First-principles data

Formula; Symmetry; Case; Functional; Remark; Result; experimental value
ScAlN2; P3m1; -; AM05; doubtful; orientationally averaged effective hole mass (harmonic average) 4.747 m_0; -
GeSSe; -; sheet; DFT-PBE; -; "average nearest-neighbour interatomic distance 2.475 Å; thickness t measured between outermost atomic centres 3.124 Å; cell parameter a 3.534 Å; b-axis lattice constant 18.35 Å; average nearest-neighbor distance at the 6-coordinate Ge site 2.507 Å"; -
ZrNbMoN3; P21/m; -; MACE-MPA-0 (machine-learned potential); doubtful: it relaxed to a cell whose proportions differ from the given one's by over 8%; E_f -0.98 eV atom⁻¹; -
SnPtS2Se2; C2/m; -; PBE+D3(BJ); -; average nearest-neighbor distance at the 6-coordinate Sn site 2.629 Å; -
Zn3InGaO6; R3m; -; DFT-PBE; doubtful: the differences between the cells may be largely numerical noise or rounding; orientationally averaged effective hole mass (harmonic average) 0.899 m_0; -
ordered Ta0.5Nb0.5VO5; Amm2; +3% (001) biaxial strain, out-of-plane dimension fixed; PW91; -; theoretical bandgap energy 1.56 eV; -
SnPI; Cm; -; DFT-r2SCAN; -; electron effective mass 0.21 m_0; -
SiO2; P6222; at 6 GPa; HSE06@PBE; -; theoretical Eg^dir 7.739 eV; SiO2 (P42/mnm) at ambient pressure: optical gap 8.75 eV (single crystal, 290 K, optical absorption threshold)
BaCaTiSnO6; I-4; -; DFT-PBE; -; volume per atom 13.1 Å^3/atom; -
MgFe6O8; Fm-3m; -; PBE+U; -; theoretical k-mesh bandgap (can be wider than the actual bandgap, values under 0.1 eV given as 0) 0.00 eV; -
hcp Ru; -; -2.4% (11-20) biaxial strain; DFT-r2SCAN; -; lowest ω_opt(Γ) (< 0 if imaginary) 210.9 cm-1; -
H2NiO2; P-3m1; -; LDA+U; -; "modulus of rigidity (Hill average) 51.71 GPa; Hill-averaged Young's modulus 129.5 GPa; stiffness matrix element C11 205.6 GPa; stiffness matrix element C12 83.81 GPa; stiffness matrix element C13 38.79 GPa; stiffness matrix element C33 107.7 GPa"; -